{"formula": "tetragonal NaMgBi", "sg": "P4/nmm", "xc": "r2SCAN+rVV10", "enthalpy of formation [eV atom⁻¹]": -0.5}
{"formula": "hexagonal Th7Ge3", "sg": "P6_3mc", "xc": "DFT-LDA", "enthalpy of formation [eV atom⁻¹]": -0.4}
{"formula": "rhombohedral PtSnBr6", "sg": "R-3", "xc": "HSE", "theoretical electronic band gap [eV]": 1.2}
{"formula": "trigonal BaBe2P2", "sg": "P-3m1", "xc": "GGA-PBE", "theoretical electronic band gap [eV]": 0.1}
{"formula": "Pb2TiReO6", "sg": "C2/m", "xc": "r²SCAN", "enthalpy of formation [eV atom⁻¹]": -2.0}
{"formula": "defect stannite ZnIn2Se4", "xc": "HSE", "theoretical minimum direct band gap [eV]": 1.81, "experiment": "ZnIn2Se4 (I-42m): band gap = 1.82 eV (film, 293 K, optical absorption)"}
{"formula": "hexagonal BaAl2O4", "sg": "P6_3", "xc": "HSE", "theoretical electronic band gap [eV]": 5.8, "experiment": "optical gap = 6.5 eV (roughly, at 10 K, by ultraviolet excitation spectroscopy, on a powder)"}
{"formula": "orthorhombic Lu2O3", "sg": "Pnma", "case": "no spin", "xc": "HSE", "theoretical electronic band gap [eV]": 5.7, "experiment": "Lu2O3 (cubic, Ia-3): band gap = 5.8 eV"}
{"formula": "MnFePt2", "sg": "I4/mmm", "xc": "r2SCAN+rVV10", "net magnetic moment μ [μB per atom]": 0.1}
{"formula": "cubic K2NaCrF6", "sg": "Fm-3m", "xc": "r²SCAN", "maximum magnetic moment on an individual atom [μB]": 2.39, "magnetization [T]": 0.00, "energetic preference for ferromagnetism over the lowest-lying alternative ordering [meV per magnetic atom]": 0.0}
{"formula": "Ba2CdAs2", "sg": "Ibam", "xc": "r²SCAN", "density [g/cm^3]": 5.42, "energy above the convex hull of competing phases [meV per atom]": 37, "cohesive energy [eV atom⁻¹]": 3.30}
{"formula": "monoclinic AgAuIn2Se4", "sg": "Pc", "xc": "r2SCAN+rVV10", "enthalpy of formation [eV atom⁻¹]": -0.4}
{"formula": "tetragonal PmAu5Zn", "sg": "P4/nmm", "xc": "r²SCAN", "density [g/cm^3]": 14.88, "DOS at EF [per eV per atom]": 0.386}
{"formula": "Mn2BeB5", "sg": "Cm", "xc": "r²SCAN", "enthalpy of formation [eV atom⁻¹]": -0.1}
{"formula": "HfCoAs2", "sg": "P-3m1", "xc": "r²SCAN", "r²SCAN-calculated μ_0M_s [T]": 0.20}
{"formula": "monoclinic NiO(OH)", "sg": "C2/c", "xc": "r2SCAN+U", "density [g/cm^3]": 4.50, "energy above the convex hull of competing phases [meV per atom]": 14, "experiment": "NiO(OH) (β): density = 4.62 g/cm³ (powder, X-ray diffraction)"}